Simulation summary

revPBE predicts that MgZnNI (R3m) has a theoretical bandgap of 0.00 eV. PBE gives Zr4C3N (R-3m, #166) (keeping the Ti4C3N lattice) a theoretical bandgap of 0.00 eV. PW91 predicts that Li2ScTaRh4 (R-3m) has a theoretical bandgap of 0.00 eV. PBEsol predicts that Si7Ge3Sn4 (Imm2, #44) (+1.5% strain along the [010] axis, no transverse cell relaxation) has a theoretical bandgap of 0.00 eV. rev-vdW-DF2 gives CdSnO2 (P4mm, #99) a theoretical bandgap of 0.60 eV. LAK predicts that Sr2Tl2NP (Pmmm) (at 2 GPa) has a theoretical bandgap of 0.00 eV. HSE06@PBE predicts that Ruddlesden-Popper Sr2ZrO4 (under biaxial strain of +2.4% in the (001) plane, other dimensions fixed) has a theoretical bandgap of 4.95 eV. PBE0@PBE predicts that K2Si2O5 (I4_1/a, #88) has a theoretical bandgap of 6.97 eV. HSE06@PBE gives a 2D sheet of Zr2S3Se a theoretical bandgap of 1.85 eV. When Ba2BiTaO6 (R-3) is measured, the band gap is 3.2 eV (film, 40 nm, optical absorption). HSE06@PBE gives Ba2BiTaO6 (I4/m, #87) (uniaxial strain ε = -1.2% along [001]) a theoretical bandgap of 3.74 eV. PBEsol gives Al2PAs (Cm) a theoretical bandgap of 1.31 eV. PBEsol0 predicts that CuPt-ordered GaAlAs2 (R3m, #160) (uniaxial strain ε = -0.75% along [0001]) (remark: doubtful: the k-mesh, or the interpolation on it, may be too coarse) has a theoretical bandgap of 2.20 eV. HSEsol gives Ca2ZrTiO6 (P4/mmm, #123) a theoretical bandgap of 3.11 eV. LDA gives Ge2In2STe4 (Cm, #8) (at p = 8 GPa) a theoretical bandgap of 0.00 eV. HSE06 predicts that Sc2GaN3 (P-3m1) (on the lattice of Sc2AlN3) has a theoretical bandgap of 1.90 eV. HSE06 predicts that BaSrAl8 (Cmmm, #65) has a theoretical bandgap of 0.00 eV.